Simulation summary

| Formula | Space group | Case | Functional | Remark | Result | experiment |
|---|---|---|---|---|---|---|
| K2NaZnF6 | I4/m | - | HSE06 hybrid DFT | - | average volume per atom 14.6 A^3/atom | - |
| MnFe4Pt3 | Pmm2 | - | MACE-MPA-0 (machine-learned potential) | not the ground state | arithmetic mean of the Voigt and Reuss shear moduli 61.61 GPa; VRH Young's modulus 165.2 GPa; VRH Poisson's ratio 0.341; longitudinal sound velocity vl (polycrystalline) 4.429 km s⁻¹; S-wave velocity of the polycrystalline material 2.176 km s⁻¹; θD from the mean sound velocity 303.5 K | - |
| SrCa3Cu4 | P3m1 | - | PET-OMat-S (machine-learned potential) | - | average volume per atom 27.7 A^3/atom | - |
| C6Cl4Te6Ru2 | C2/m | at 2 GPa | rVV10 | - | average volume per atom 26.9 A^3/atom | - |
| AgScSe2 | P4_2/m | - | SevenNet-0 (machine-learned potential) | - | average volume per atom 33.3 A^3/atom | - |
| ZnInAsSe | R3m | +4.5% (0001) biaxial strain, out-of-plane dimension fixed | HSE06 hybrid DFT | - | nearest-neighbor distance averaged over all atoms 2.569 Å; min. As–1NN distance 2.475 Å; longest As–neighbour distance in the first coordination sphere 2.667 Å | - |
| HfTi5Sn2O | Cm | - | PBEsol+DMFT | - | largest screened d-shell local moment in the paramagnetic phase 0.296 μB; max. d-shell μ_inst 1.672 μB; mass enhancement m*/m 1.320 | - |
| CuMnO2 | P-1 | under biaxial strain of -1% in the (001) plane | DFT (PBEsol) | - | average volume per atom 11.0 A^3/atom | unstrained CuMnO2 (C2/m): volume 11.38 Å³/atom (diffraction) |
| Nb2Ni2GeSi | Pmc21 | - | r2SCAN meta-GGA | - | unit cell dimension a 3.704 Å; unit-cell edge length b 7.119 Å; c lattice constant 6.259 Å; density ρ 8.127 g/cm^3; nearest-neighbor distance averaged over all atoms 2.422 Å | - |
| Co3Si2 | R-3m | - | DFT (PBEsol) | - | magnetic moment per atom 0.13 Bohr magnetons per atom | - |
| Hg2ZnSeTe2 | P3m1 | - | MACE-MPA-0 (machine-learned potential) | - | ΔEf -0.27 eV atom⁻¹ | - |
| Cr7Sn | Pm-3 | - | r²SCAN+rVV10 | - | ΔEf 0.45 eV atom⁻¹ | - |